First-principles data

When Ga<sub>2</sub>SnO<sub>4</sub> (Ama2) is calculated with r²SCAN, the C<sub>44</sub> is 5.3 GPa, the C<sub>55</sub> is 37.6 GPa and the C<sub>66</sub> is 27.6 GPa.

We ran r²SCAN on Cu4PtO5 (P2/m) (at 300 K) and found that its cubic-to-harmonic force ratio in percent at classical thermal displacements is 16 and its percentage contribution of four-phonon processes to the scattering of heat-carrying phonons is 8.

When CsTbCdSe3 (Cmcm) (at 300 K) is calculated with r2SCAN+rVV10, the κ-weighted median phonon group velocity for transport along the least conductive direction is 0.79 km/s and the median phonon lifetime (heat-carrying modes, minimum-κ direction) is 13 ps.

We ran r²SCAN on double perovskite Sr<sub>2</sub>YbNbO<sub>6</sub> (T/K = 600) and found that its phonon frequency at 50% of cumulative κ<sub>lat</sub> (grain size 100 nm) is 62 1/cm and its phonon frequency at 90% of cumulative κ<sub>lat</sub> (grain size 100 nm) is 197 1/cm.

When Ca<sub>3</sub>Ga<sub>2</sub>Ge<sub>3</sub>O<sub>12</sub> garnet is calculated with r²SCAN, the root-mean-square displacement of Ca along one axis at 0 K is 0.046 Å, the root-mean-square displacement of Ga along one axis at 0 K is 0.036 Å, the root-mean-square displacement of Ge along one axis at 0 K is 0.033 Å and the root-mean-square displacement of O along one axis at 0 K is 0.053 Å.

When Zn3MnSe4 (P-43m) is calculated with r²SCAN, the lattice vibrational free energy at 50 K is 26 meV atom⁻¹, the lattice vibrational free energy at 100 K is 21 meV atom⁻¹, the lattice vibrational free energy at 200 K is -1 meV atom⁻¹, the lattice vibrational free energy at 298 K is -34 meV atom⁻¹, the lattice vibrational free energy at 600 K is -180 meV atom⁻¹ and the lattice vibrational free energy at 1000 K is -433 meV atom⁻¹.

When CaGaO(BO<sub>3</sub>) (Ccc2) (T/K = 600) is calculated with r²SCAN, the frequency at 50% cumulative lattice thermal conductivity is 51 1/cm and the frequency at 90% cumulative lattice thermal conductivity is 181 1/cm.

When orthorhombic perovskite YScO<sub>3</sub> (T/K = 600) is calculated with r²SCAN, the cubic-to-harmonic force ratio in percent at classical thermal displacements is 19, the percentage contribution of four-phonon processes to the scattering of heat-carrying phonons is 24 and the coherence contribution to lattice thermal conductivity in percent is 38.

When ordered inverse spinel MgGa<sub>2</sub>O<sub>4</sub> (P4<sub>1</sub>22) is calculated with r²SCAN (remark: signs depend on the cell's orientation), the e14 coefficient is -0.02 C/m².

When TaVO5 (P4/n) (at 300 K) is calculated with r²SCAN, the phonon thermal conductivity along the a axis is 6.2 W/(m·K), the lattice contribution to the b-axis thermal conductivity is 6.2 W/(m·K) and the lattice thermal conductivity along the c axis is 4.7 W/(m·K).

We ran r²SCAN on AgSbTeO<sub>6</sub> (P-31c) and found that its average Ag vibrational frequency ω<sub>av</sub> is 75 1/cm, its average Sb vibrational frequency ω<sub>av</sub> is 230 1/cm, its average Te vibrational frequency ω<sub>av</sub> is 248 1/cm and its average O vibrational frequency ω<sub>av</sub> is 464 1/cm.

We ran r²SCAN on La<sub>6</sub>Mg<sub>23</sub>P (Fm-3m) and found that its SC gap is 0.12 meV, its λ<sub>L</sub> is 110 nm, its coherence length is 260 nm, its electronic specific heat coefficient γ including electron-phonon enhancement is 99 mJ/(K² mol of formula units), its N(E<sub>F</sub>) for both spins is 0.94 per eV per atom and its ħω_p is 2.2 eV.

We ran r2SCAN+U on SrNiTeO<sub>6</sub> (P312) (T/K = 600) and found that its cubic-to-harmonic force ratio in percent at classical thermal displacements is 19, its percentage contribution of four-phonon processes to the scattering of heat-carrying phonons is 9 and its coherence contribution to lattice thermal conductivity in percent is 5.

We ran HSE06 + SOC on hole carriers in Sr<sub>2</sub>GeO<sub>4</sub> (Fddd) and found that its S at carrier concentration 1e+18 cm⁻³ and T = 600 K is 781 μV K⁻¹, its S at carrier concentration 1e+19 cm⁻³ and T = 600 K is 583 μV K⁻¹, its S at carrier concentration 1e+20 cm⁻³ and T = 600 K is 384 μV K⁻¹ and its S at carrier concentration 1e+21 cm⁻³ and T = 600 K is 186 μV K⁻¹.

When vacancy-ordered double perovskite Cs<sub>2</sub>ZrCl<sub>6</sub> is calculated with r2SCAN+rVV10 (remark: without LO-TO splitting), the ω<sub>max</sub>(Γ) is 324 1/cm.

When hole carriers in marcasite-type RuSb<sub>2</sub> is calculated with HSE06 + SOC, the S at carrier concentration 1e+18 cm⁻³ and T = 300 K is 445 μV K⁻¹, the S at carrier concentration 1e+19 cm⁻³ and T = 300 K is 254 μV K⁻¹, the S at carrier concentration 1e+20 cm⁻³ and T = 300 K is 129 μV K⁻¹ and the S at carrier concentration 1e+21 cm⁻³ and T = 300 K is 61 μV K⁻¹.

When hole carriers in ordered CdSnSb<sub>0.5</sub>P<sub>1.5</sub> (C2) is calculated with r2SCAN + SOC (remark: The undoped crystal's own electrons and holes change the coefficient by 10 μV/K or more up to 10¹⁸ per cm³ at 600 K and up to 10¹⁹ at 900 K, and the second set's often at heavier doping and lower temperature too. Those values, of which some even have their sign reversed, hang on the gap, and on giving electrons and holes the same relaxation time. r2SCAN usually makes a gap too narrow. HSE06 gives these bands a gap of 0.79 eV), the S at carrier concentration 1e+18 cm⁻³ and T = 600 K is 505 μV K⁻¹, the S at carrier concentration 1e+19 cm⁻³ and T = 600 K is 377 μV K⁻¹, the S at carrier concentration 1e+20 cm⁻³ and T = 600 K is 206 μV K⁻¹ and the S at carrier concentration 1e+21 cm⁻³ and T = 600 K is 90 μV K⁻¹.

We ran r2SCAN + SOC on conduction-band electrons in Zn<sub>2</sub>MoO<sub>4</sub>(TeO<sub>3</sub>) (P2<sub>1</sub>) and found that its (S²σ/τ)_max at room temperature is 5.6 ×10¹⁰ W/(m K² s), its (S²σ/τ)_max at T = 600 K is 10 ×10¹⁰ W/(m K² s) and its (S²σ/τ)_max at T = 900 K is 12 ×10¹⁰ W/(m K² s).

We ran r²SCAN on BaGd<sub>2</sub>PdO<sub>5</sub> (P4/mbm) (T/K = 300) and found that its median MFP of heat-carrying phonons is 8.9 nm, its κ-weighted median phonon speed is 2.4 km/s and its median relaxation time τ of the heat carriers is 4.4 ps.

When Sr2ZnZrS5 (Cmc21) is calculated with r²SCAN, the upper limit of the phonon spectrum is 363 1/cm, the highest zone-center longitudinal optical phonon frequency is 360 1/cm, the average phonon wavenumber is 185 1/cm, the Debye temperature from the first moment of the phonon density of states is 355 K, the largest gap in the vibrational density of states (VDOS) is 0 1/cm and the zero-point energy is 34.4 meV atom⁻¹.

When conduction-band electrons in BaPd<sub>2</sub>Se<sub>4</sub> (P2<sub>1</sub>/m) is calculated with HSE06 + SOC, the S at carrier concentration 1e+18 cm⁻³ and T = 900 K is -570 μV K⁻¹, the S at carrier concentration 1e+19 cm⁻³ and T = 900 K is -386 μV K⁻¹, the S at carrier concentration 1e+20 cm⁻³ and T = 900 K is -196 μV K⁻¹ and the S at carrier concentration 1e+21 cm⁻³ and T = 900 K is -51 μV K⁻¹.

When Ga-I is calculated with r²SCAN (remark: without LO-TO splitting), the ω<sub>max</sub>(Γ) is 242 1/cm. Measurements on it find a highest zone-centre phonon of 246 cm⁻¹ (Raman scattering).

We ran r2SCAN+rVV10 and r2SCAN on Ag<sub>2</sub>ZnSiTe<sub>4</sub> (I-4) and found that its maximum thickness-shear electromechanical coupling coefficient k² is 1.0 %, its maximum clamped-film piezoelectric constant e<sub>31</sub>,f is 0.16 C/m² and its maximum piezoelectric energy-harvesting figure of merit (FOM) is 0.3 GPa.

When SmCrTeO<sub>6</sub> (P-31c) (T/K = 600) is calculated with r2SCAN+U, the median MFP of heat-carrying phonons is 14 nm, the κ-weighted median phonon speed is 2.7 km/s and the median relaxation time τ of the heat carriers is 5.0 ps.

When Zr2Fe (I4/mcm) is calculated with r²SCAN, the root-mean-square displacement of zirconium along the c axis at 298 K is 0.094 Å, the rms vibrational amplitude of zirconium in a direction perpendicular to c at 298 K is 0.099 Å, the root-mean-square displacement of iron along the c axis at 298 K is 0.109 Å and the rms vibrational amplitude of iron in a direction perpendicular to c at 298 K is 0.098 Å.

We ran r2SCAN + SOC on conduction-band electrons in Ba<sub>3</sub>Tb<sub>2</sub>O<sub>5</sub>Cl<sub>2</sub> (I4/mmm) and found that its S at carrier concentration 1e+18 cm⁻³ and T = 900 K is -591 μV K⁻¹, its S at carrier concentration 1e+19 cm⁻³ and T = 900 K is -394 μV K⁻¹, its S at carrier concentration 1e+20 cm⁻³ and T = 900 K is -203 μV K⁻¹ and its S at carrier concentration 1e+21 cm⁻³ and T = 900 K is -68 μV K⁻¹.

When trigonal LaSnSbO6 (P312) is calculated with HSE06, the high-frequency dielectric constant is 3.52, the optical index n is 1.88, the double refraction is 0.080, the normal-incidence reflectance below the band gap is 0.093 and the electronic polarisability is 14.0 Å³ per formula unit.

We ran r2SCAN+rVV10 and r2SCAN on HgBeTe2 (Pmc21) and found that its maximum e<sub>33</sub> over all directions is 0.10 C/m², its max. longitudinal piezo coefficient d is 2.0 pC/N, its maximum shear piezoelectric coefficient d is 4.5 pC/N, its magnitude of the piezoelectric charge constant under hydrostatic pressure is 1.1 pC/N, its highest longitudinal piezoelectric coefficient g is 16.9 mV m/N and its max. thickness-mode k² is 0.1 %.

When CsLaZnTe<sub>3</sub> (Cmcm) is calculated with r2SCAN+rVV10, the upper limit of the phonon spectrum is 194 1/cm, the highest zone-center longitudinal optical phonon frequency is 194 1/cm, the average phonon wavenumber is 93 1/cm, the Debye temperature from the first moment of the phonon density of states is 178 K, the largest gap in the vibrational density of states (VDOS) is 0 1/cm and the zero-point energy is 17.2 meV atom⁻¹.

We ran r²SCAN on LaPS (Pnma) and found that its low-frequency dielectric constant is 16.8.

We ran r²SCAN on V3Ga2N (P4132) and found that its root-mean-square displacement of V along one axis at 0 K is 0.039 Å, its root-mean-square displacement of Ga along one axis at 0 K is 0.037 Å and its root-mean-square displacement of N along one axis at 0 K is 0.051 Å.

We ran HSE06 + SOC on holes in HfTi2Pt4Sb4 (I-42m) and found that its S at carrier concentration 1e+18 cm⁻³ and T = 600 K is 705 μV K⁻¹, its S at carrier concentration 1e+19 cm⁻³ and T = 600 K is 507 μV K⁻¹, its S at carrier concentration 1e+20 cm⁻³ and T = 600 K is 313 μV K⁻¹ and its S at carrier concentration 1e+21 cm⁻³ and T = 600 K is 142 μV K⁻¹.